Calculated properties

[PBEsol] WMo2Si6 (space group No. 21), -2.4% axial strain along [001] at fixed cross-section: calculated band gap = 0.00 eV
[GW (G0W0@LDA)] ScGaN2 (space group No. 156): calculated smallest direct gap = 3.305 eV
[r2SCAN] InGaTe2 (space group No. 23), external pressure of 1 GPa: lattice constant a = 6.939 Å, lattice constant b = 8.251 Å, lattice constant c = 8.343 Å, density = 6.115 g/cm³, mean distance to the nearest neighbour = 2.871 Å, shortest distance from Ga to its first shell of neighbours = 2.654 Å
[MACE-MPA-0 (machine-learned potential)] cubic vanadium(III) nitride: shear modulus (Hill average) = 93.99 GPa, Young's modulus (Hill average) = 254.5 GPa, elastic constant C11 = 496.6 GPa, elastic constant C12 = 187.4 GPa, elastic constant C44 = 66.57 GPa, Poisson's ratio (Hill average) = 0.354; vs expt.: shear modulus 159 GPa (isotropic average), Young's modulus 380 GPa (cubic, 298 K); VN (Fm-3m): C11 533 GPa (film, line-focus acoustic microscopy), C12 135 GPa (film, line-focus acoustic microscopy), Poisson's ratio 0.256 (film, VRH average of measured elastic constants); VN (cubic, Fm-3m): C44 132 GPa (epitaxial single-crystal film on MgO(001), 2.6 um thick, SAW velocity directional variation)
[PBEsol] AlCu (space group Pm-3m): formation energy = -0.16 eV per atom; vs expt.: AlCu (C2/m): formation enthalpy -9.8 kcal/mol (298 K)
[PET-OMat-S+D3(BJ) (machine-learned potential)] Cd2BeSeTe2 (space group No. 156): elastic constant C44 = 10.57 GPa, Poisson's ratio (Hill average) = 0.353, longitudinal speed of sound in a polycrystal = 3.499 km/s, transverse speed of sound in a polycrystal = 1.669 km/s, elastic Debye temperature = 183.9 K
[PBEsol] PtRuNi2Si4 (space group No. 6): mean distance from the Ru site to its 10 nearest neighbours = 2.565 Å
[r²SCAN+D3(BJ)] magnesium silicon nitride (space group No. 156): volume = 10.7 Å³ per atom
[PBEsol] Ru5Si3 (space group No. 55), biaxial ε_∥ = -0.8%, (001) plane (remark: doubtful: the average over energy may be far from the value at the Fermi level itself, and can even change the other way): density of states within about 0.4 eV of the Fermi level = 0.711 states/eV per atom
[PBEsol] VBr3, sheet: largest spin moment on one atom = 1.831 μB
[PBE+D3(BJ)] NbW3SSe7 (space group P3m1), -1% uniaxial strain along [1-100]: mean transverse strain = 0.170 %
[LDA] cubic SrTiO3 (space group Pm-3m): volume = 11.5 Å³ per atom; vs expt.: volume 11.85 Å³/atom (diffraction)
[PBEsol] In3As2Sb (space group P3m1): volume = 30.3 Å³ per atom
[AM05] TiSiC2 (space group No. 186): formation energy = -0.08 eV per atom
[PBE+D3] zinc-blende GaP (space group F-43m), +1% uniaxial strain along [110]: volume = 20.6 Å³ per atom; vs expt.: unstrained GaP (F-43m): volume 20.24 Å³/atom (diffraction)
[PBEsol] WS2, sheet: calculated smallest direct gap = 1.936 eV